We ran PET-OMat-S (machine-learned potential) on a neutral Li-on-Sn antisite defect (LiSn) (site 1 of 2) in LiSbSn2O6 in R3 (30-atom cell, μ_i = μ_i(pure element)) and found that its formation energy is -0.6 eV. We ran HSE06 on the (11-20) facet of Al2NP in P3m1 (8.7 Å thin film) and found that its calculated smallest direct gap is 1.966 eV. When the neutral Zn vacancy (VZn) in zinc-blende ZnSe in F-43m (32-atom cell, Se-rich growth conditions) is calculated with MACE-MPA-0 (machine-learned potential), the formation energy is 0.9 eV. We ran r²SCAN on a vanadium-for-Ta substitution in Ta2NbN3 in R32 (1 of 8 replaced) and found that its lattice constant a is 5.074 Å, its lattice constant c is 8.590 Å, its mean distance from the doped site to its 6 nearest neighbours is 2.201 Å and its change in volume per atom is -1.495 %. We ran GGA-PBE on the (11-20) facet of rhombohedral Bi (11.5 Å thin film) (remark: doubtful) and found that its density of states within about 0.2 eV of the Fermi level is 0.130 states/eV per atom. When a freestanding sheet of WSSe in R3m (2-layer slab) is calculated with LDA (remark: doubtful), the electron affinity is 3.5 eV. When the (110) facet of cubic AlSb (10.9 Å thin film) is calculated with RPBE+D3, the ionization potential is 4.6 eV. Experiment gives the (110) surface of AlSb (F-43m) an ionisation energy of 5.22 eV ((110) face). We ran GGA-PBEsol on a Ge-for-Al substitution (GeAl) in fluorite-type PtAl2 (1 of 16 replaced) and found that its lattice constant a is 5.896 Å, its mean distance from the doped site to its 4 nearest neighbours is 2.549 Å and its change in volume per atom is 0.026 %.